First-principles data

- NiMg (Pm$\bar{3}$m): DFT-PBEsol atomic volume 13.6 Å³ per atom
- Al6P4SbAs (Cm): PET-MAD-S 1.6 (machine-learned potential) atomic volume 22.3 Å³ per atom
- In$_4$Sb$_3$As (P$\bar{4}$3m): DFT-PBE atomic volume 35.1 Å³ per atom
- HfTaSi (Fmmm): SevenNet-l3i5 (machine-learned potential) atomic volume 17.4 Å³ per atom
- Lu2PtNiSb2 (R3m): DFT-PBEsol atomic volume 21.0 Å³ per atom
- parkerite-type Pd$_3$Bi$_2$Se$_2$: DFT-PBE atomic volume 22.8 Å³ per atom
- Hf$_5$C$_2$N$_3$ (I4/mmm): DFT-PBEsol atomic volume 11.7 Å³ per atom
- Sc$_3$MgC (Pm$\bar{3}$m): SevenNet-l3i5 (machine-learned potential) atomic volume 19.3 Å³ per atom
- BaCaHf$_2$O$_6$ (I$\bar{4}$2m): DFT-r2SCAN atomic volume 13.6 Å³ per atom
- hafnium zirconate (HfZrO$_4$) (I4$_1$/a): DFT-PBEsol atomic volume 11.0 Å³ per atom
- MgZn$_3$S$_2$Se$_2$ (Fmm2): PBE+D3(BJ) atomic volume 22.0 Å³ per atom
- CaAgAs (P-62m): PET-OMat-S (machine-learned potential) atomic volume 21.9 Å³ per atom [experiment: volume 21.32 Å³/atom (diffraction)]
- lutetium disilicate (Lu$_2$Si$_2$O$_7$) (C2/m): DFT-PBEsol atomic volume 12.6 Å³ per atom [experiment: volume 12.51 Å³/atom (293 K, diffraction)]
- CdMg$_2$O$_3$ (R3): DFT-PBEsol atomic volume 13.3 Å³ per atom
- InAlP$_2$ (Cm): PET-OMat-S+D3(BJ) (machine-learned potential) atomic volume 22.8 Å³ per atom
- Cd$_3$SeTe$_2$ (Imm2): bond-order (force field) atomic volume 31.7 Å³ per atom